First-principles data

formula, symmetry, system, method, remark, highest optical phonon frequency at Γ [cm-1], experiment
zirconium ruthenium silicide ZrRu4Si3, P4/mmm, -, MACE-MPA-0 (machine-learned potential), without LO-TO splitting, 391, -
ordered Mg0.5Hg0.5Se, I-42d, "+2% uniaxial strain along [001], other dimensions held", r²SCAN, without LO-TO splitting, 281, -
tin platinum germanide SnPt3Ge2, P6/mmm, on the lattice of SnCo3Ge2, HSE06, without LO-TO splitting, 388, -
InGa5As3Sb3, P3m1, +2.4% biaxial strain in the (0001) plane, r²SCAN, without LO-TO splitting, 249, -
YRuGa5, P4/mmm, -, PBEsol, without LO-TO splitting, 262, -
rubidium scandium indium iodide RbScIn2I6, R3, on the lattice of RbYIn2I6, r²SCAN, without LO-TO splitting, 186, -
hexagonal tungsten disilicide, P6222, -, r²SCAN, without LO-TO splitting, 422, "WSi2 (I4/mmm): highest zone-centre phonon 450 cm⁻¹ (film, Raman scattering)"
ordered NbNiSi0.25Ge0.75, I4mm, "+1.5% uniaxial strain along [110], other dimensions held", r²SCAN, without LO-TO splitting, 389, -
ordered Hg0.5Zn0.5GeBi2, I-4, -, r²SCAN, without LO-TO splitting, 186, -
ordered In0.75Ga0.25Se0.5S0.5, R3m, -, PET-OMat-S+D3(BJ) (machine-learned potential), without LO-TO splitting, 285, -
Hf2Nb5, R-3m, -, HSE06, without LO-TO splitting, 199, -
GeSn2S2Se4, P3m1, on the lattice of NbSn2S2Se4, rVV10, without LO-TO splitting, 319, -